DFT results

Q: What does r²SCAN give for AcCuS2 (space group P4/nmm)?
A: The volume is 21.7 A^3/atom.

Q: What does r2SCAN+U give for V2CaO4 (space group Fddd, orthorhombic)?
A: The density ρ is 4.07 g/cc and the decomposition energy ΔEd (compound minus competing phases) is 62 meV atom⁻¹.

Task: estimate the GGA-PBEsol result for AgIO3 (space group Pna2_1, orthorhombic).
Answer: volume 14.8 A^3/atom
Measurements on AgIO3 (Pca21) find a volume of 15.94 Å³/atom (diffraction).

Task: estimate the r2SCAN+rVV10 result for CrP2O7 (space group C2, monoclinic).
Answer: volume 10.7 A^3/atom

Task: estimate the HSE result for GaMnSb2O6 (space group P-1, triclinic).
Answer: theoretical direct gap Eg^dir 2.90 eV

Q: What does HSE give for CsRbO (space group Pnma)?
A: The theoretical band gap is 2.44 eV.

Task: estimate the GGA-PBE result for Mn3Co4LaO12 (space group Im-3, cubic).
Answer: E_f -1.54 eV/atom

Q: What does GGA-PBE give for ZrMgN2 (space group I4_1/amd, tetragonal)?
A: The E_f is -1.36 eV/atom.

Q: What does r²SCAN give for RbK3S2 (space group R3m)?
A: The density ρ is 2.09 g/cc and the decomposition energy ΔEd (compound minus competing phases) is 12 meV atom⁻¹.

Task: estimate the r2SCAN+rVV10 result for P4Se3 (space group R3, rhombohedral).
Answer: E_f -0.01 eV/atom

Task: estimate the r²SCAN result for TiNiS3 (space group C2/m, monoclinic).
Answer: largest local moment 1.24 μ_B, magnetisation μ0M 0.00 T and magnitude of the spin polarization at the Fermi level 0.0 %

Q: What does r²SCAN give for Li5Ga2Al3O10 (space group P-1)?
A: The volume is 8.3 A^3/atom.

Q: What does r2SCAN+U give for Ti2U3Cs2O13 (space group R-3m, rhombohedral)?
A: The volume is 18.7 A^3/atom.

Task: estimate the GGA-PBEsol result for Pt2C2O2Cl3 (space group Cm) (compare: mixture).
Answer: GGA-PBEsol atomic volume 23.55 A^3/atom and energy of formation ΔEf (GGA-PBEsol) -0.556 eV/atom

Q: What does GGA-PBE give for YCaCsCl6 (space group F-43m, cubic)?
A: The theoretical band gap is 4.61 eV.

Q: What does r2SCAN+rVV10 give for Sr2Mn3As2O2 (space group I4/mmm)?
A: The largest local moment is 3.84 μ_B, the magnetisation μ0M is 0.00 T, the magnitude of the spin polarization at the Fermi level is 0.0 % and the FM stabilisation energy against the most favourable competing order is -309 meV per magnetic atom.
In experiments on it, the ordered moment is 3.4 μB (for Mn in the Mn₂As₂ layers, at 4 K, by neutron diffraction).

Task: estimate the r2SCAN+rVV10 result for AcGdNa2Te4 (space group Cccm, orthorhombic).
Answer: largest local moment 7.03 μ_B, magnetisation μ0M 0.00 T and FM stabilisation energy against the most favourable competing order -5 meV per magnetic atom

Task: estimate the GGA-PBE result for OsSmSi3 (space group I4mm, tetragonal).
Answer: compression modulus 126 GPa

Q: What does r²SCAN give for Ag2CsF5 (space group P-1, triclinic)?
A: The volume is 18.1 A^3/atom.

Task: estimate the r²SCAN result for CaYRh2 (space group P4/mmm).
Answer: volume 19.9 A^3/atom

Task: estimate the r²SCAN result for GdPd2Al (space group Pnma) (remark: the magnetic order is undecided).
Answer: largest local moment 7.10 μ_B, magnetisation μ0M 1.15 T, magnitude of the spin polarization at the Fermi level 3 % and FM stabilisation energy against the most favourable competing order 2 meV per magnetic atom

Task: estimate the r²SCAN result for norsethite-type BaMnC2O6 (space group R-3m, rhombohedral).
Answer: largest local moment 4.21 μ_B, magnetisation μ0M 0.00 T and FM stabilisation energy against the most favourable competing order -17 meV per magnetic atom

Q: What does r²SCAN give for GdBiP2O8 (space group I-4m2, tetragonal) (remark: the magnetic order is undecided)?
A: The net spin moment is 0.58 Bohr magnetons per atom.

Q: What does HSE give for Ga2HgO2Se2 (space group P2_1, monoclinic)?
A: The theoretical band gap is 1.26 eV.